Computed values

| formula | space group | system | theory | remark | energy of formation [eV per atom] | expt. |
|---|---|---|---|---|---|---|
| TiNi2Al | Fm-3m | - | PBEsol | - | -0.63 | - |
| δ-TiH2 | - | - | rSCAN | - | -0.57 | formation enthalpy -130.3 kJ/mol (reaction calorimetry with H2 gas at 323 K) |
| Ge2Ga2Se5 | P-3m1 | - | LDA | - | -0.35 | - |
| MnCuP | P-62m | - | MACE-MPA-0 (machine-learned potential) | - | -0.18 | - |
| HgSiS3 | - | sheet | PBE | doubtful: it includes the strain energy of another functional's geometry | -0.05 | - |
| SnSi2Ge3 | Cm | - | PBE | doubtful: it includes the strain energy of another functional's geometry | 0.09 | - |
| BaSrOS | P4/mmm | - | LDA | - | -2.38 | - |
| Mg2TaSb3O12 | Cmm2 | - | PBEsol | - | -2.08 | - |